| crystal | symmetry | system | functional | result | lab value |
|---|---|---|---|---|---|
| SnSi2Ge3 | P3m1, no. 156 | (11-20) face, 6.1 Å film, hydrogen-capped | WC | IP 4.66 eV | - |
| TaMoN2 (tantalum molybdenum nitride) | P3m1, no. 156 | neutral N monovacancy (V_N) (site 3 of 4), 32-atom cell, from the pure elements | MACE-MPA-0 (machine-learned potential) | defect formation enthalpy ΔHf 1.48 eV | - |
| HfTi3N4 | Pmmm | P substituting for N (site 2 of 3), 6.25% P | GGA-PBEsol | a 3.060 Å; lattice constant b 4.376 Å; length of lattice vector c 6.137 Å; mean dopant–neighbour distance over the 6 closest atoms 2.336 Å; per-atom volume change ΔV/V0 3.823 % | - |
| TiGeSi2O8 | C2, no. 5 | - | r2SCAN meta-GGA | average distance d_avg from Ge to the 4 nearest atoms 1.735 Å; average distance d_avg from Ti to the 4 nearest atoms 1.803 Å | - |
| CoCuSi2 (cobalt copper silicide) | Pmc21, no. 26 | (010) face, 16.9 Å film | GGA-PBEsol | mean nearest-neighbour distance 2.281 Å; film thickness t from the outermost nuclear positions 15.66 Å; minimum nearest-neighbour distance 2.233 Å | - |
| CdZn3S4 (cadmium zinc sulfide) | - | (11-20) slab, about 8 Å thick (on the ordered crystal's own axes), with Te for the outermost S | r2SCAN meta-GGA | electron affinity (EA) 3.50 eV | - |
| γ-Ni2SiO4 | - | - | WC | maximum atom-resolved spin moment 1.557 μB | Ni2SiO4 (Pnma): ordered moment = 2.08 μB (for Ni, the larger of two sites' moments, at 2 K, by neutron diffraction, on a powder) |
| ScRuP (scandium ruthenium phosphide) | P-62m, no. 189 | S substitutional on P (S_P) (next to 6 Ru and 3 Sc), 16.7% S | revTPSS | density of states N(E) averaged over approximately EF ± 0.4 eV 0.419 states/eV per atom | - |